First-principles data

In experiments on Ga2IrLi (Fm-3m), the volume is 13.53 Å³/atom (diffraction). According to BLYP, Ga2IrLi (Fm-3m) has a volume of 15.2 Å³/atom.
Measurements on CTa (B1, Fm-3m) at ambient pressure find a C44 of 190 GPa (single crystal, neutron data). Measurements on CTa (Fm-3m) at ambient pressure find a Poisson's ratio of 0.24 (experiment of Brown et al. 1966). Measurements on CTa (NaCl type, Fm-3m) at ambient pressure find a Debye temperature of 572 K (from elastic constants). According to LDA, cubic CTa (at p = 5 GPa) has an elastic constant C44 of 189.4 GPa, a Poisson's ratio (Hill average) of 0.236, a longitudinal speed of sound in a polycrystal of 6.860 km/s, a transverse speed of sound in a polycrystal of 4.035 km/s and an elastic Debye temperature of 604.5 K.
As measured, unstrained AlAs (F-43m) has a shear modulus of 44 GPa, a Young's modulus of 116 GPa and a Poisson's ratio of 0.27. According to PBEsol, AlAs (biaxially strained by -0.75% in the (110) plane) has a shear modulus (Hill average) of 39.66 GPa, a Young's modulus (Hill average) of 101.2 GPa, an energy relative to the unstrained cell of 1.226 meV/atom, a mean in-plane stress, positive in tension of -1.122 GPa and a Poisson's ratio (Hill average) of 0.276.
According to AM05, HfS4Sn (I-4) has a volume of 29.5 Å³/atom.